HSE06@PBE predicts that a sheet of BiSbTe3 (P2/m) (1 layer) has a calculated band gap of 1.23 eV. HSE06 hybrid DFT predicts that a 2D sheet of tetradymite-type Sb₂SeTe₂ (N = 2 layers) has a calculated band gap of 0.63 eV. Measurements on bulk Sb2SeTe2 (R-3m) find a band gap of 0.34 eV (296 K, optical transmission). HSE06 hybrid DFT gives ZrMoO5 (Pm) a calculated band gap of 1.86 eV. HSE06 hybrid DFT gives phenacite-type germanium nitride a calculated band gap of 3.24 eV.